r2SCAN meta-GGA run on hexagonal Pr2Co2I (P63/mmc, hexagonal) finished: V/N = 25.7 Å³ per atom
r²SCAN+D4 run on trigonal Y2Bi2As2Se3 (P-3m1, trigonal) finished: V/N = 27.4 Å³ per atom
r2SCAN meta-GGA run on hexagonal Ca2Pt8P (P-6m2, hexagonal) finished: V/N = 18.0 Å³ per atom
r²SCAN+rVV10 run on calcium ferrite-type CaAl2O4 finished: V/N = 9.3 Å³ per atom; vs experiment: CaAl2O4 (P21/c): volume = 12.73 Å³/atom (diffraction)
HSE06 hybrid DFT run on Ba8La15TiO32 (C2/m) finished: V/N = 20.0 Å³ per atom
r2SCAN meta-GGA run on TbVO4 (I41/amd) finished: V/N = 13.4 Å³ per atom; vs experiment: volume = 13.44 Å³/atom (diffraction)
r²SCAN+rVV10 run on tetragonal TlDyTe4 (P4/nbm, tetragonal) finished: V/N = 32.7 Å³ per atom
r2SCAN meta-GGA run on tetragonal TiRu4Al3 (I4/mmm, tetragonal) finished: V/N = 13.6 Å³ per atom
r²SCAN+rVV10 run on LiZnCl3 (Cmc21) finished: V/N = 21.3 Å³ per atom
r2SCAN meta-GGA run on tetragonal CaAg4Al2 (I4/mmm, tetragonal) finished: V/N = 18.5 Å³ per atom
HSE06 hybrid DFT run on Ag12HgS6 (R-3) finished: V/N = 21.7 Å³ per atom
r2SCAN meta-GGA run on orthorhombic YPdAu2 (Pmmn, orthorhombic) finished: V/N = 18.8 Å³ per atom
r²SCAN+rVV10 run on triclinic Hg8Zn3NiTe12 (P1, triclinic) finished: V/N = 31.9 Å³ per atom
r²SCAN+rVV10 run on orthorhombic Rb2SbBr5 (Pnma, orthorhombic) finished: V/N = 35.8 Å³ per atom
r2SCAN meta-GGA run on tetragonal Hf3Sn2 (P4/mbm, tetragonal) finished: V/N = 22.0 Å³ per atom
HSEsol run on tetragonal rubidium tetraperoxoniobate (I-42m, tetragonal) finished: V/N = 16.3 Å³ per atom
optB86b-vdW run on Na2PtSe2 (Cmc21) finished: V/N = 22.5 Å³ per atom
r2SCAN meta-GGA run on SrHf3N4 (R-3m) finished: V/N = 12.8 Å³ per atom
r²SCANh run on trigonal RbBa7Ta16O48 (P-31m, trigonal) finished: V/N = 15.7 Å³ per atom
r2SCAN meta-GGA run on tetragonal Ni5Zn2Si (I4/mmm, tetragonal) finished: V/N = 11.0 Å³ per atom
r²SCAN+rVV10 run on rhombohedral TiMoC2 (R-3m, rhombohedral) finished: V/N = 10.1 Å³ per atom
r²SCAN+rVV10 run on orthorhombic HfBi2 (Pnnm, orthorhombic) finished: V/N = 26.4 Å³ per atom
r2SCAN meta-GGA run on rhombohedral TlAuO2 (R-3m, rhombohedral) finished: V/N = 16.4 Å³ per atom
r2SCAN meta-GGA run on tetragonal Ti5Hg3 (P4/mmm, tetragonal) finished: V/N = 18.2 Å³ per atom